Calculated properties

## Ni2B(1 0 0) surface (I4/mcm), slab thickness = 9.9 Å
GGA-PBE results
average nearest-neighbor distance ⟨d_NN⟩: 2.043 angstrom
z_max − z_min of the slab's atomic positions: 8.960 angstrom
shortest interatomic distance: 1.955 angstrom

## TaNbCN (I-4m2)
rev-vdW-DF2 results
remark: doubtful: it includes the strain energy of another functional's geometry
mixing enthalpy with respect to P4/mmm Nb2CN and P4/mmm Ta2CN: -6.499 meV per atom

## TiGe2O6 (C2)
GGA-PBE results
average volume per atom: 16 Å³/atom

## SnBiSbTe4 (R3m), sheet, 2 layers
GGA-PBE results
remark: doubtful
VBM depth below vacuum: 4.8 eV

## GaAlO3 (R32), Zn substituting for Al, 12.5% Zn
B3LYP results
calculated width of the largest electronic gap close to E_F: 4.993 eV
calculated HOMO-LUMO gap: 0.000 eV
total magnetic moment per cell: 1 Bohr magnetons
maximum spin magnetic moment on a single atom: 0.113 Bohr magnetons
experiment: GaAlO3 (alloy, R-3c): band gap = 6.45 eV (film, XPS energy-loss onset)

## delta-TiH2 (Fm-3m), (111) surface, 7.7 Å film
GGA-PBEsol results
remark: doubtful: it includes the strain energy of another functional's geometry
surface energy per unit area: 1.6 J/m2

## ordered W0.5Mo0.5AsI (Pm)
PBE+D3(BJ) results
formation energy: 0.0 eV per atom

## MoW2Al (Imm2)
GGA-PBE results
calculated band gap E_g: 0.0 eV

## HfPdSi (Pnma), hafnium-site tantalum, Ta doping level: 25%
GGA-PBE results
calculated HOMO-LUMO gap: 0.000 eV

## Li4BaP2(1 1 0) surface (I4_1/amd), slab thickness = 8.2 Å
vdW-DF-cx results
VBM depth below vacuum: 2.9 eV

## ordered Ta0.5Nb0.5C (P4/mmm)
optB86b-vdW results
density of states within about 0.2 eV of the Fermi energy: 0.337 states/eV per atom
average Fermi velocity: 8.625 10⁵ m/s

## ordered GeTe0.5Se0.5 (Pmc2_1), freestanding sheet, 2-layer
vdW-DF-cx results
remark: doubtful: the cells may differ in a second way, such as a distortion that only some of them made, so their differences needn't come from the stated change
electron affinity: 3.7 eV

## NiSb2 (Pnnm), neutral nickel-site vacancy, in the nickel-rich limit, using a cell of 24 atoms
PET-OMat-S (machine-learned potential) results
formation enthalpy: 1.5 eV

## rutile GeO2 (P4_2/mnm), oxygen-site chlorine, site fraction 1/16
PBE+D3 results
remark: doubtful: it includes the strain energy of another functional's geometry
energy of substitution: 4.3 eV

## ordered W0.5Mo0.5Se2 (C2/m), freestanding sheet, 2-layer
PBE+D3(BJ) results
VBM depth below vacuum: 5.0 eV

## TiSnSe4 (Pmn2_1)
rev-vdW-DF2 results
calculated band gap E_g: 0.0 eV

## NbV, slab model of the (010) surface, ≈14-Å-thick layer, film plane {110} in the underlying cubic frame
GGA-PBE results
work function φ: 4.5 eV

## ordered Sn0.25Si0.25Ge0.5(11-20) surface (R3m), slab thickness 8.2 Å, H-passivated
GGA-PBEsol results
slab thickness between the outermost non-H nuclei: 6.414 angstrom
minimum interatomic distance excluding H atoms: 2.397 angstrom

## ordered Sn0.5Ge0.5O2(0 1 0) surface (P2_12_12), slab thickness = 7.7 Å
HSE06@PBE results
calculated band gap E_g: 2.8 eV

## Pd(0 0 1) surface (Fm-3m), slab thickness = 9.7 Å
WC results
density of states within about 0.2 eV of the Fermi energy: 2.075 states/eV per atom

## ordered InAs0.5P0.5(11-20) surface (P3m1), slab thickness = 8.4 Å
LDA results
surface energy per unit area: 0.6 J/m2

## ordered Sb2S1.5Te1.5 (P-1), neutral antimony-site vacancy (6-fold site), pure-element reservoirs, 30-atom supercell
GGA-PBEsol results
formation enthalpy: 0.9 eV

## ScInN2 (P-3m1), neutral Sc vacancy (site 1 of 2), 36-atom cell
HSE06 results
calculated width of the largest electronic gap close to E_F: 1.766 eV
calculated HOMO-LUMO gap: 0.000 eV
maximum spin magnetic moment on a single atom: 0.267 Bohr magnetons

## ordered AlIn0.5Ga0.5O3 (R3)
LDA results
average electron effective mass: 0.33 mₑ